Crystal	Space group	System	Theory	Remark	Result	lab value
SnHfNb2S8	P3m1	-	r2SCAN+D3(BJ)-ATM	-	near-Fermi-level density of states (DOS, window half-width ≈ 0.4 eV) 0.330 states/eV per atom	-
CuPt-ordered Ga2PAs	R3m	-	GFN1-xTB (tight binding)	-	volume per atom 23.2 Å3/atom	-
O3-NaRhO2	R-3m	+3% biaxial strain parallel to (0001)	GGA-PBEsol	without LO-TO splitting	ω_max(Γ) 483 1/cm	-
Ba1 O2 S1 Sn1	P4/mmm	P = 10 GPa	DFT-LDA	-	density of states at the Fermi level 0.044 states/eV per atom	-
Ga3 In1 Se4	P3m1	-	PBE+D3(BJ)	-	length of lattice vector a 3.837 Å; lattice constant c 32.16 Å; volumetric mass density 5.183 g/cc; average nearest-neighbor distance 2.517 Å	-
Ge1 O8 Si3	C2	+1.6% uniaxial deformation along [010]	rigid-ion Morse (force field)	-	total energy per atom referenced to zero strain 0.452 meV/atom; σ_uniaxial (tensile > 0) 0.609 GPa	-
CoNiGeSi	Pmm2	-	GGA-PBEsol	-	near-Fermi-level density of states (DOS, window half-width ≈ 0.2 eV) 0.534 states/eV per atom; mean Fermi velocity ⟨vF⟩ 3.086 10⁵ m/s	-
Ag1 Sc1 Se2	P2_12_12_1	fixed LuAgSe2 cell	r²SCAN	-	calculated minimum vertical band gap 1.153 eV	-
MnCoNi2	Pmmm	-2.4% uniaxial strain along [100]	GGA-PBEsol	-	volume per atom 10.5 Å3/atom	-
cubic CsSnI3	Pm-3m	-	GGA-PBEsol	-	volume per atom 46.7 Å3/atom	CsSnI3 (Pnma): volume 43.59 Å³/atom (300 K, diffraction)
Bi1 O6 Sr2 Ta1	Pmm2	P = 8 GPa	HSE	-	calculated minimum vertical band gap 3.063 eV	-
Co1 P1 W1	Pnma	-	r²SCAN	-	near-Fermi-level density of states (DOS, window half-width ≈ 0.4 eV) 0.596 states/eV per atom	-
TaTiC2	P4/mmm	at 5 GPa	PET-OMat-S (machine-learned potential)	-	volume per atom 10.6 Å3/atom	-
wurtzite MgTe	-	+2.4% biaxial strain parallel to (0001), zero out-of-plane strain	GGA-PBEsol	-	calculated minimum vertical band gap 2.100 eV	unstrained MgTe (β, wurtzite, P63mc): band gap 3.49 eV (direct)
Hf1 Mo1 S4	P-6m2	-	r2SCAN+D3(BJ)	-	volume per atom 19.9 Å3/atom	-
Mn1 S1	R-3m	-	r²SCAN	-	C44 45.99 GPa; maximum local spin moment 4.344 Bohr magnetons; isotropic Poisson ratio (VRH) 0.261; isotropic aggregate VP 5.891 km/s; polycrystalline shear wave velocity 3.349 km/s; θD from elastic constants 429.1 K	Mn1 S1 (Fm-3m): Debye temperature 299 K (diffraction, divalent-ion scattering factors, X-ray Debye-Waller factors); Mn1 S1 (α, Fm-3m): ordered moment 5 μB (for Mn, low temperature, neutron diffraction)